Simulation summary

Compound & Space group & System & Theory & Remark & Result \\
\hline
Gd4SiS3 & I4/mmm & - & HSE & - & calculated electronic band gap 0.00 eV \\
orthorhombic Ag$_{2}$PdSe(0 1 0) slab & Cmcm, No. 63 & - & RPBE & - & work function 4.49 eV \\
Ti2GaAl & P4/mmm & (211) surface & r²SCAN & - & E$_{surf}$ 1.93 J/m² \\
wurtzite indium phosphide & - & indium-site beryllium & a hydrogen-like model (on r2SCAN's band mass) & a hydrogen-like estimate & energy of the defect's acceptor level (E$_{VBM}$ = 0) 0.06 eV; energy separation between the deepest defect level and the nearest band edge 0.06 eV \\
rhombohedral Al$_{4}$Hf$_{3}$C$_{6}$ & R$\bar{3}$m, No. 166 & - & GGA-PBEsol & - & formation energy from the elements -0.50 eV per atom \\
hexagonal MoW$_{3}$S$_{8}$ & P$\bar{6}$m2, No. 187 & - & r²SCAN & - & bulk elastic modulus 43 GPa \\
Cd5OS4 & I-4m2 & (100) surface, atoms: as cut & r2SCAN+rVV10 & - & ionisation energy I at the semilocal level 5.48 eV; electron affinity E$_{ea}$ calculated with a semilocal XC functional 4.33 eV \\
trigonal TiSc$_{2}$N$_{3}$ & P$\bar{3}$m1, No. 164 & - & r²SCAN & - & area fraction of {0001} facets in the Wulff shape 0.0 % \\
triclinic CrBi$_{14}$O$_{24}$ & P1, No. 1 & - & r²SCAN & - & volume per atom 16.8 A^3/atom \\
monoclinic In$_{3}$PdSr$_{2}$ & Cm, No. 8 & - & r²SCAN & - & formation energy from the elements -0.65 eV per atom \\
lanthanum zirconate pyrochlore & - & - & PBEsol ΔSCF, scaled to measurement & - & estimated lowest 4f→5d absorption energy of Ce³⁺ 3.50 eV \\
Zr2PdGe & P21/m & - & r2SCAN+rVV10 & - & formation energy from the elements -0.76 eV per atom \\